[GFN1-xTB (tight binding)] CSi3 (P-4m2) (remark: without LO-TO splitting): highest Γ-point phonon frequency = 523 cm⁻¹
[DFT (PBE)] WZ gallium(III) arsenide, +1.5% biaxial strain parallel to (0001) (remark: without LO-TO splitting): highest Γ-point phonon frequency = 245 cm⁻¹; vs experiment: GaAs (P63mc): highest zone-centre phonon 267 cm⁻¹ (nanostructure, Raman scattering at room temperature)
[DFT (PBEsol)] lanthanum copper oxysulfide (LaCuOS) (P4/nmm), -1% biaxial strain parallel to (001) (remark: without LO-TO splitting): highest Γ-point phonon frequency = 474 cm⁻¹
[DFT (r2SCAN)] MgCdZnTe3 (P3m1), +1% biaxial strain parallel to (0001) (remark: without LO-TO splitting): highest Γ-point phonon frequency = 265 cm⁻¹
[PET-MAD-S 1.6 (machine-learned potential)] CdI2-type rhodium ditelluride, -2.4% biaxial strain parallel to (0001) (remark: without LO-TO splitting): highest Γ-point phonon frequency = 181 cm⁻¹
[DFT (PBEsol)] Na2HOI (Pnma) (remark: without LO-TO splitting): highest Γ-point phonon frequency = 3665 cm⁻¹
[DFT (r2SCAN)] aluminium chloride (AlCl3), ultrathin sheet, both in-plane lattice constants changed by +2% (remark: without LO-TO splitting): highest Γ-point phonon frequency = 480 cm⁻¹
[GFN1-xTB (tight binding)] Sn13Si3 (P3m1) (remark: without LO-TO splitting): highest Γ-point phonon frequency = 343 cm⁻¹